First-principles data

DFT-PBE predicts that AlGa (space group Cm) has a calculated energy gap of 0.00 eV.
DFT-PBEsol gives WZrHf2C4 (space group C2/m) a volume per atom of 11.7 Å³ per atom.
DFT-PBEsol predicts that a B substitutional on C (B_C) (site 2 of 2) in AlV4C3 MAX phase (space group P63/mmc) (doped with 16.7% boron) has a density of states N(E) averaged over approximately EF ± 0.4 eV of 0.414 states/eV per atom.
In experiments on Al2O3 (phase not stated), the mean surface energy is 0.905 J/m² (polycrystal). DFT-PBEsol predicts that a (100)-oriented surface of theta-Al2O3 (space group C2/m) (film thickness 5.8 Å) has a surface energy of 0.72 J/m2.
In experiments on TaLiO3 (R3c), the band gap is 4.71 eV (UV absorption edge). HSE06@PBE predicts that ilmenite-type TaLiO3 has a calculated energy gap of 6.29 eV.
optB88-vdW gives O substituting for N (next to 3 In and 3 Sc) in Sc2InN3 (space group P-3m1) (1 in 12) a calculated largest spacing between adjacent energy levels near the Fermi level of 1.100 eV and a calculated occupied-unoccupied gap of 0.000 eV.
PET-MAD-S 1.6+D3(BJ) (machine-learned potential) gives InScYN3 (space group I4mm) a lowest optical phonon frequency at Γ (imaginary shown as negative) of 122.8 1/cm.
optB86b-vdW gives a (010)-oriented surface of PtGe2 (space group Pnnm) (film thickness 12.4 Å) (remark: doubtful: it includes the strain energy of another functional's geometry) a surface energy of 1.40 J/m2.
DFT-PBE predicts that Al3Ga4InSb4As4 (space group Pm) (remark: doubtful: it includes the strain energy of another functional's geometry) has a formation energy referenced to the Pm phases of InGa4Al3As8 and InGa4Al3Sb8 of 29.18 meV/atom.
PET-OMat-S+D3(BJ) (machine-learned potential) predicts that WSSe (space group P-3m1) has a volume per atom of 18.8 Å³ per atom.
DFT-PBEsol gives MoWSi4 (space group C2/m) (remark: doubtful: it includes the strain energy of another functional's geometry) an E_f of -0.52 eV atom⁻¹.
SevenNet-0 (machine-learned potential) gives CuCo (space group P2/m) a Voigt–Reuss–Hill shear modulus of 47.22 GPa, a VRH-averaged elastic modulus E of 129.2 GPa, a VRH Poisson's ratio of 0.369, a longitudinal wave velocity of the polycrystalline aggregate of 5.040 km s⁻¹, a S-wave velocity of the polycrystalline material of 2.299 km s⁻¹ and a Debye temperature ΘD from the average sound velocity of 342.9 K.
In experiments on CdTe (F-43m), the volume is 34.01 Å³/atom (diffraction). DFT-PBEsol predicts that zinc-blende CdTe (space group F-43m) has a volume per atom of 33.9 Å³ per atom.
r²SCAN+D3(BJ) predicts that a Zn substitutional on Ag (Zn_Ag) in AgLi2P (space group P63/mmc) (site fraction 1/6) (remark: doubtful: it includes the strain energy of another functional's geometry) has a substitution energy E_sub of 0.18 eV.
PET-OMat-S (machine-learned potential) predicts that Ge substituting for Ga in wurtzite GaAs (space group P63mc) (1 in 24) has a substitution energy E_sub of 0.90 eV.
DFT-PBEsol predicts that a Pb substitutional on In (Pb_In) (site 2 of 2) in AlGa3In2N6 (space group P3m1) (site fraction 1/8) (remark: doubtful) has a total spin moment per cell of 0.125 μB and a highest spin moment of any atom of 0.030 μB.
WC predicts that a neutral As-on-Ni antisite (next to 3 As and 3 Se) in Ni4As3Se5 (space group R3) (24-atom cell) has a density of states N(E) averaged over approximately EF ± 0.4 eV of 0.500 states/eV per atom.
DFT-r2SCAN gives cotunnite-type ZrO2 a hole conductivity effective mass (directional harmonic mean) of 1.210 m_0.
PBE+D3(BJ) gives a two-dimensional crystal of CeTe3 (space group Cmcm) (number of layers: 1) an electron work function of 4.58 eV.
HSE06@PBE gives a neutral As antisite on the Ga site (As_Ga) in GaB2As3 (space group Cm) (30-atom simulation cell) a calculated largest spacing between adjacent energy levels near the Fermi level of 0.464 eV and a calculated occupied-unoccupied gap of 0.464 eV.
PBE+D3(BJ) predicts that Mo2SeTe3 (space group Pm) has a volume per atom of 23.2 Å³ per atom.
Measurements on WS2 (R3m) find an ionisation energy of 5.74 eV (film, 1 layer). PBE0 gives a sheet of 3R-WS2 (space group R3m) (2 layers) (remark: doubtful) an IP of 5.93 eV.
DFT-HSE06 gives a two-dimensional crystal of Sn5GeS3Se3 (remark: doubtful: it includes the strain energy of another functional's geometry) a mixing energy relative to isostructural Sn2SSe and Ge2SSe sheets of -4.346 meV/atom.
DFT-PBE gives a (010)-oriented surface of α-HAlO2 (film thickness 7.1 Å) a calculated lowest direct bandgap of 3.943 eV.